Simulation summary

We ran hybrid DFT (HSE06) on T′-neodymium cuprate (on the r2SCAN+U structure) (remark: 4f levels left out) and found that its computed energy gap is 2.4 eV. We ran DFT (r2SCAN) on thallium bismuth telluride [R-3m] and found that its c is 23.836 angstrom. As measured, TlBiTe2 (R-3m) has a = 4.526, c = 23.12 Å (X-ray diffraction).